r2SCAN predicts that Hf2Co2In (P4/mbm) has an average volume per atom of 17.0 A^3/atom.
r²SCAN+U predicts that NaTi3F10 (Fdd2) has an average volume per atom of 14.4 A^3/atom.
r2SCAN gives orthorhombic AgMnUSe4 (Imma) an average volume per atom of 25.0 A^3/atom.
r2SCAN gives La4PdSn3 (Pmm2) an average volume per atom of 30.9 A^3/atom.
r2SCAN gives tetragonal Na2Mg2AsP (P4mm) an average volume per atom of 22.1 A^3/atom.
r2SCAN gives hexagonal Sc5Sn3 (P63/mcm) an average volume per atom of 23.4 A^3/atom. In experiments on it, the volume is 22.85 Å³/atom (diffraction).
r²SCAN+rVV10 predicts that rhombohedral Mn2Te2Se (R-3m) has an average volume per atom of 24.2 A^3/atom.
r2SCAN gives cubic Ba2ScRhO6 (Fm-3m) an average volume per atom of 13.4 A^3/atom.
r2SCAN gives orthorhombic Ba2NiRh2 (Immm) an average volume per atom of 23.5 A^3/atom.
r²SCAN+rVV10 gives C8H8Cl2CuNO2 (P-1) an average volume per atom of 10.8 A^3/atom. Measurements on it find a volume of 11.24 Å³/atom (296 K, diffraction).
r2SCAN gives trigonal RhAuSn2 (P-3m1) an average volume per atom of 20.6 A^3/atom.
r2SCAN predicts that orthorhombic HfTi2Al (Cmcm) has an average volume per atom of 17.9 A^3/atom.